Calculated properties

Compound, Symmetry, Case, Method, Calculated min. direct gap [eV], experimental value
ordered Mg0.25Cd0.75S0.5Se0.5, "Cm, no. 8", "(010) surface, film thickness 8.4 Å", PBEsol+D3, 1.857, -
YSc4N5, C2/m, "(100) surface, 14.1 Å film", rev-vdW-DF2, 0.292, -
alpha-quartz SiO2, P3221, -, hybrid DFT (HSE06), 8.026, "SiO2 (P42/mnm): optical gap 8.75 eV (single crystal, 290 K, optical absorption threshold)"
NbTaO5, "Pmn21, no. 31", "(100) surface, film thickness 5.8 Å", revTPSS, 2.626, -